Simulation summary

Formula & Space group & Case & Functional & Remark & Result & experiment \\
\hline
zinc-blende aluminium nitride & - & - & PBE0 & - & cell parameter a 4.365 Å & a = 4.38 Å (zincblende) \\
NaCl-type samarium(II) sulfide & - & explicit 4f valence electrons & r2SCANh & - & V/N 26 Å³/atom & volume = 23.15 Å³/atom (diffraction) \\
RbPSe6 & Pca21 & - & BLYP & it relaxed far from the starting structure & formation energy from the elements -0.3 eV per atom & - \\
BiMn2O5 & Pbam & - & HSE06+D3 & - & calculated minimum direct band gap 2.91 eV & band gap = 1.2 eV (approximate value) \\
gallium monoarsenide & - & at the r2SCAN geometry & DFT-HSE06 & - & calculated minimum direct band gap 1.36 eV & band gap = 1.4 eV (zincblende) \\
ScNi & Pm-3m & - & optB86b-vdW & - & V/N 15 Å³/atom & volume = 15.94 Å³/atom (diffraction) \\
half-Heusler HfCoSb & F-43m & - & DFT-r2SCAN & - & V/N 18 Å³/atom & - \\
CsLaP4O12 & P21 & - & DFT-PBEsol & - & V/N 16 Å³/atom & volume = 16.23 Å³/atom (293 K, diffraction) \\
hexavanadium tridecaoxide & C2/m & - & DFT-PBEsol & - & elastic stiffness c33 277 GPa; elastic stiffness c44 63.8 GPa; elastic stiffness c66 55.7 GPa & - \\
KAg11V4O16 & Pbca & - & PBE+D3 & - & cell parameter a 10.446 Å; lattice parameter b 16.525 Å; lattice constant c 10.603 Å & - \\
L10 platinum manganese & - & - & DFT (LDA) & - & cell parameter a 2.713 Å; lattice constant c 3.662 Å & a = 2.83 Å (β', CuAu I type (L1_0), primitive tetragonal cell) \\
hexagonal lanthanum tribromide & - & - & PBE0 & - & formation energy from the elements -2.3 eV per atom & formation enthalpy = -208 kcal/mol (298 K) \\
La2ZrS5 & Pnma & - & optB88-vdW & - & cell parameter a 11.521 Å; lattice parameter b 8.248 Å; lattice constant c 7.423 Å & a = 11.478, b = 8.201, c = 7.38 Å (100 K, diffraction, on the paper's own axes) \\
calcite CaCO3 & R-3c & - & B3LYP, Reuss's bound, as under hydrostatic pressure & - & bulk modulus B 74 GPa & bulk modulus = 73 GPa (calcite, equation of state) \\
SrFe2As2 & I4/mmm & - & DFT-PBE & - & V/N 19 Å³/atom & volume = 19.04 Å³/atom (diffraction) \\
tetragonal caesium superoxide & I4/mmm & - & LAK & - & formation energy from the elements -1.0 eV per atom & formation enthalpy = -286.2 kJ/mol (single crystal, 298 K) \\
β-lithium metagallate & - & - & RPBE & - & electronic dielectric constant 3.29 & electronic permittivity = 2.931 (along b, ellipsometry) \\
TiAu2 & I4/mmm & - & BLYP & - & cell parameter a 3.539 Å; lattice constant c 8.745 Å & a = 3.419, c = 8.514 Å (C11b) \\
rhombohedral chromic bromide & - & - & revPBE+D3 & D3 may have made this false & highest zone-center phonon frequency with LO-TO splitting 303 cm-1 & - \\
vulcanite cupric telluride & - & - & optB88-vdW & - & v_L 2.62 km s⁻¹; speed of sound (shear) 1.46 km s⁻¹; Debye temperature 164 K & - \\
Sr2CuO2Br2 & I4/mmm & geometry: r2SCAN-rVV10 & r2SCAN+rVV10 with independent particles and HSE06's gap, at 589 nm & - & n 2.10; refractive index anisotropy (Δn) 0.327 & - \\
spinel cadmium dichromium tetraoxide & Fd-3m & - & AM05 & in its own antiferromagnetic order & net magnetic moment μ 0.0 Bohr magnetons per atom & - \\
orthorhombic germanium(II) sulfide & - & - & revPBE & it relaxed far from the starting structure & V/N 36 Å³/atom & volume = 20.54 Å³/atom (diffraction) \\
siderite (iron(II) carbonate) & - & - & DFT-PBEsol & - & formation energy from the elements -1.2 eV per atom & formation enthalpy = -740.6 kJ/mol (298 K) \\
PbVO2(SeO3)F & Pbca & at the r2SCAN geometry & r2SCAN with independent particles and HSE06's gap, where absorption reaches 1 per μm & - & calculated optical gap E_opt 4.09 eV & PbVO2(SeO3)F (orthorhombic): band gap = 2.69 eV \\
CdI2-type iron diiodide & - & - & optB86b-vdW & - & V/N 30 Å³/atom & - \\
Ta2AlC MAX phase & P63/mmc & - & DFT (LDA) & - & cell parameter a 3.049 Å; lattice constant c 13.748 Å & a = 3.07, c = 13.8 Å (MAX phase) \\
CdI2-type manganous iodide & - & - & PBE0 & - & calculated E_gap 4.5 eV & MnI2 (P-3m1): band gap = 4.4 eV (film, 1 layer, scanning tunnelling microscopy and spectroscopy) \\
RbTi2(PO4)3 & R-3c & - & DFT-r2SCAN & - & modulus of elasticity in shear (isotropic) 62.7 GPa; isotropic modulus of elasticity E 161 GPa; orientation-averaged Poisson's ratio 0.288; elastic stiffness c12 71.2 GPa; elastic stiffness c66 53.6 GPa & - \\
manganese(II) aluminate spinel & - & - & revPBE+D3 & D3 may have made this false & elastic stiffness c33 257 GPa; elastic stiffness c44 90.3 GPa; elastic stiffness c66 90.3 GPa & C44 = 124.9 GPa (single crystal, Brillouin scattering) \\
titanium carbosilicide MAX phase & - & - & revPBE & - & v_L 9.00 km s⁻¹; speed of sound (shear) 5.53 km s⁻¹; Debye temperature 788 K & longitudinal speed of sound = 9.14 km/s (polycrystal), transverse speed of sound = 5.67 km/s (polycrystal, resonant ultrasound spectroscopy), Debye temperature = 784 K (polycrystal, from elastic constants, ultrasonic pulse-echo) \\
Sc5Sn3 & P63/mcm & - & r2SCAN+rVV10 & - & formation energy from the elements -0.8 eV per atom & - \\